First-principles data

Task: estimate the GGA-PBEsol result for orthorhombic Ni₄PtCoFe₆ (Amm2, orthorhombic).
Answer: atomic volume 11.3 A^3/atom

Task: estimate the GGA-PBEsol result for monoclinic FeCuO₂ (C2/m, monoclinic).
Answer: atomic volume 10.9 A^3/atom
Experimentally, FeCuO2 (R-3m) has a volume of 11.41 Å³/atom (diffraction).

Q: What does HSE give for Ag4CuCl5 (R3m) (+1.6% biaxial strain in the (0001) plane)?
A: The atomic volume is 26.2 A^3/atom.

Task: estimate the rVV10 result for C12H8AgN5O3 (C2) (at 3 GPa).
Answer: atomic volume 9.5 A^3/atom
When C12H8AgN5O3 (C2) at ambient pressure is measured, the volume is 11.46 Å³/atom (293 K, diffraction).

Q: What does MACE-MPA-0 (machine-learned potential) give for TaW2Ti4V2 (C2/m)?
A: The atomic volume is 16.1 A^3/atom.

Q: What does PET-OMat-S (machine-learned potential) give for Cu3PSe4 (Pmn21) (-3% biaxial strain in the (001) plane)?
A: The atomic volume is 20.2 A^3/atom.
When unstrained Cu3PSe4 (Pmn21) is measured, the volume is 20.39 Å³/atom (diffraction).

Task: estimate the PET-MAD-S 1.6 (machine-learned potential) result for L12 Rh₃Ti.
Answer: atomic volume 14.0 A^3/atom
In the lab, it shows a volume of 13.96 Å³/atom (diffraction).

Task: estimate the HSE result for monoclinic SnZrSr₂O₆ (C2/m, monoclinic).
Answer: atomic volume 13.5 A^3/atom

Q: What does r²SCAN give for orthorhombic AuLaCaSSe₂ (Cmcm, orthorhombic) (at a pressure of 4 GPa)?
A: The atomic volume is 23.4 A^3/atom.

Q: What does SevenNet-l3i5 (machine-learned potential) give for orthorhombic Ga₄CO₄ (Cmc2₁, orthorhombic)?
A: The atomic volume is 14.2 A^3/atom.

Task: estimate the r²SCAN result for rhombohedral GaMo₂C (R3̄m, rhombohedral).
Answer: atomic volume 13.5 A^3/atom

Task: estimate the mBEEF result for hexagonal PbGeTeO₆ (P6̄c2, hexagonal).
Answer: atomic volume 13.8 A^3/atom

Q: What does HSE give for rhombohedral NiCoZr₂Si₂ (R3̄m, rhombohedral)?
A: The atomic volume is 16.5 A^3/atom.

Q: What does r²SCAN give for Ag12Sn2BiSb (I4/mmm)?
A: The atomic volume is 19.3 A^3/atom.

Task: estimate the r²SCAN result for orthorhombic MnAg₂BaO₄ (I222, orthorhombic).
Answer: atomic volume 15.1 A^3/atom

Q: What does r²SCAN+D3(BJ)-ATM give for C4H2N2O4 (P21/c)?
A: The atomic volume is 9.7 A^3/atom.
Measurements on it find a volume of 10.12 Å³/atom (293 K, diffraction).

Q: What does r²SCAN+rVV10 give for tetragonal NiAg₈ (I4/mmm, tetragonal)?
A: The atomic volume is 16.2 A^3/atom.

Q: What does r²SCAN+rVV10 give for Pt2S3Te (P3m1)?
A: The atomic volume is 20.3 A^3/atom.

Task: estimate the Stillinger-Weber (force field) result for orthorhombic Cd₃Hg₂Se₄Te (Imm2, orthorhombic) (biaxial ε_∥ = +1%, (100) plane).
Answer: atomic volume 29.3 A^3/atom

Task: estimate the PET-OMAD-S (machine-learned potential) result for cubic NbCs₂I₆ (Fm3̄m, cubic).
Answer: atomic volume 40.1 A^3/atom

Task: estimate the PET-MAD-S 1.6 (machine-learned potential) result for rhombohedral Ga₄In₃Sb₃As₄ (R3m, rhombohedral) (biaxial ε_∥ = -3%, (101̄0) plane).
Answer: atomic volume 26.8 A^3/atom

Q: What does GGA-PBEsol give for monoclinic Ni₂Ru₃Mo₅ (Cm, monoclinic) (at a pressure of 10 GPa)?
A: The atomic volume is 13.3 A^3/atom.

Q: What does HSE give for cubic AsTe (Fm3̄m, cubic) (+1% uniaxial deformation along [001])?
A: The atomic volume is 25.3 A^3/atom.

Q: What does r²SCAN give for scheelite HfGeO₄ (biaxial ε_∥ = -1.2%, (110) plane)?
A: The atomic volume is 10.1 A^3/atom.
Experiment gives unstrained HfGeO4 (I41/a) a volume of 10.34 Å³/atom (diffraction).